Simulation summary

Q: What does r2SCAN give for Sc4Ir2Cu [R-3m]?
A: The resistivity at 300 K is 22.5 μΩ cm.

Q: What does PBEsol give for MgZrCuAg [F-43m]?
A: The resistivity at 300 K is 19.6 μΩ cm.

Q: What does r2SCAN give for W2Nb3C5 [P-6m2]?
A: The resistivity at 300 K is 44.0 μΩ cm.

Q: What does r2SCAN give for CaHfNbIr2 [I-4m2] (in the CaTiNbIr2 lattice)?
A: The resistivity at 300 K is 23.1 μΩ cm.

Q: What does PBEsol give for MgY3O [Pmmm]?
A: The resistivity at 300 K is 33.3 μΩ cm.

Task: estimate the PBEsol result for HfZrC [Pmn2_1].
Answer: resistivity at 300 K 24.2 μΩ cm

Q: What does r2SCAN give for CaHf2Ir2 [I4/mmm]?
A: The resistivity at 300 K is 29.3 μΩ cm.

Task: estimate the r2SCAN result for Rh2NiZn4 [I4/mmm].
Answer: resistivity at 300 K 6.4 μΩ cm

Task: estimate the PBEsol result for Sc2PSe [P4/mmm].
Answer: resistivity at 300 K 17.0 μΩ cm

Task: estimate the r2SCAN result for NbV3CN3 [P3m1] (in the NbW3CN3 lattice).
Answer: resistivity at 300 K 65.7 μΩ cm

Task: estimate the r2SCAN result for TiZn3 [P6_3/mmc] (in the ZrZn3 lattice).
Answer: resistivity at 300 K 53.6 μΩ cm

Task: estimate the r2SCAN result for SrTi2Pt2 [I4/mmm].
Answer: resistivity at 300 K 23.9 μΩ cm

Q: What does r2SCAN give for Ni3AuSn2 [P6/mmm]?
A: The resistivity at 300 K is 9.6 μΩ cm.

Q: What does r2SCAN give for AgLa2Zn3Al4 [P-4m2]?
A: The resistivity at 300 K is 18.4 μΩ cm.

Task: estimate the r2SCAN result for dimolybdenum nitride [P-31m] (in the Nb2N lattice) (remark: doubtful).
Answer: resistivity at 300 K 84.8 μΩ cm

Task: estimate the PBEsol result for PdCuGa4 [P4/mmm].
Answer: resistivity at 300 K 9.8 μΩ cm

Q: What does PBEsol give for Si2CGe [P3m1] (+2.4% biaxial strain in the (0001) plane)?
A: The resistivity at 300 K is 87.1 μΩ cm.

Task: estimate the r2SCAN result for TiRuIrPt [Pmmm].
Answer: resistivity at 300 K 16.4 μΩ cm

Task: estimate the r2SCAN result for ZrInSe [P4/nmm].
Answer: resistivity at 300 K 26.2 μΩ cm

Q: What does r2SCAN give for Mg2AuAg [Fm-3m] (initial space group I4/mmm)?
A: The resistivity at 300 K is 4.6 μΩ cm.

Q: What does PBEsol give for Ta3Ti3N4 [P4mm] (in the Ta3W3N4 lattice)?
A: The resistivity at 300 K is 37.1 μΩ cm.

Q: What does r2SCAN give for Ba2Ag [P-3m1]?
A: The resistivity at 300 K is 53.0 μΩ cm.

Task: estimate the r2SCAN result for ZnTaPt2 [Pmm2].
Answer: resistivity at 300 K 30.6 μΩ cm

Task: estimate the r2SCAN result for WNbC [P-3m1].
Answer: resistivity at 300 K 16.5 μΩ cm

Q: What does r2SCAN give for Sr2Au [I4/mmm]?
A: The resistivity at 300 K is 16.9 μΩ cm.

Task: estimate the PBEsol result for Hf4C3N [Pm-3m].
Answer: resistivity at 300 K 13.7 μΩ cm

Q: What does r2SCAN give for CsCl-type ruthenium aluminide (+1% biaxial strain parallel to (110))?
A: The resistivity at 300 K is 7.2 μΩ cm.
Experiment gives unstrained RuAl (Pm-3m) a resistivity of 14.3 μΩ cm (polycrystal, 300 K, van der Pauw).

Q: What does PBEsol give for Ta2CuAl5 [P4/mmm] (in the Mo2CuAl5 lattice)?
A: The resistivity at 300 K is 58.0 μΩ cm.

Task: estimate the r2SCAN result for MgNbCuNi [F-43m].
Answer: resistivity at 300 K 51.1 μΩ cm

Q: What does PBEsol give for TaTi2C2N [P3m1]?
A: The resistivity at 300 K is 21.9 μΩ cm.

Q: What does PBEsol give for WV3N4 [Cmm2]?
A: The resistivity at 300 K is 9.4 μΩ cm.

Task: estimate the PBEsol result for TaV2W3C3 [P3m1] (in the TaNb2W3C3 lattice).
Answer: resistivity at 300 K 18.1 μΩ cm